Calculated properties

ScGa2AlO6 (space group Cm)
functional: GLLB-SC
mean electron mass: 0.39 electron masses

Na2Au (space group I4/mcm)
functional: rSCAN
remark: doubtful
density of states within about 0.2 eV of the Fermi level: 0.306 states/eV per atom

LiTlZn2H6 (space group P4/mmm), 5 GPa
functional: PET-OMat-S (machine-learned potential)
volume: 9.8 Å³ per atom

rutile GeO2 (space group P42/mnm)
functional: HSE06@PBE
calculated smallest direct gap: 2.963 eV
experiment: band gap = 4.68 eV (rutile, 10 K, optical absorption)

rock-salt lead(II) telluride (space group Fm-3m), +1% uniaxial strain parallel to [001]
functional: PBE
calculated band gap: 0.81 eV
experiment: unstrained PbTe (rock salt, Fm-3m): band gap = 0.31 eV (300 K)

InAlPAs (space group P3m1)
functional: PBEsol
bulk modulus: 68 GPa

magnesium tin nitride (MgSnN2) (space group I-42d)
functional: PET-OMAD-S+D3(BJ) (machine-learned potential)
bulk modulus: 132 GPa

zinc-blende ZnO
functional: GW (G0W0 from PBE)
calculated band gap: 1.73 eV
experiment: band gap = 3.27 eV (zinc blende)

LaLuO3 (space group P3m1), +1.5% biaxial strain in the (0001) plane, other dimensions held
functional: PBEsol
energy relative to the unstrained cell: 6.846 meV/atom
mean in-plane stress, positive in tension: 5.327 GPa

VSnS2Se2 (space group P3m1), +2.25% (0001) biaxial strain, out-of-plane dimension fixed
functional: PBE+D3(BJ)
mean distance to the nearest neighbour: 2.555 Å
shortest distance from Sn to its first shell of neighbours: 2.567 Å
longest distance from Sn to its first shell of neighbours: 2.569 Å

Ba3HfSn2O9 (space group Cmmm)
functional: SevenNet-l3i5 (machine-learned potential)
lowest optical phonon at the zone centre (negative if imaginary): 80.95 cm⁻¹

Mg2Ge3O8 (space group P63mc)
functional: r2SCAN+rVV10
remark: doubtful
hole mass (harmonic mean over directions): 3.767 m_e

SnGeSe2 (space group R-3m), +1.2% uniaxial strain parallel to [11-20]
functional: PBEsol
lowest optical phonon at the zone centre (negative if imaginary): -55.58 cm⁻¹

Sr2HfTiO6 (space group P4/mmm)
functional: PBE
remark: doubtful: it includes the strain energy of another functional's geometry
energy of formation: -3.27 eV per atom

Mg2NbTe2 (space group P63/mmc)
functional: PBE+D3(BJ)
energy of formation: 0.31 eV per atom

Sn9Si3O16 (space group C222), +1.5% biaxial strain in the (001) plane
functional: r2SCAN
lattice constant a: 11.93 Å
lattice constant b: 12.16 Å
lattice constant c: 5.696 Å
density: 5.663 g/cm³
mean distance to the nearest neighbour: 1.917 Å
shortest distance from Si to its first shell of neighbours: 1.778 Å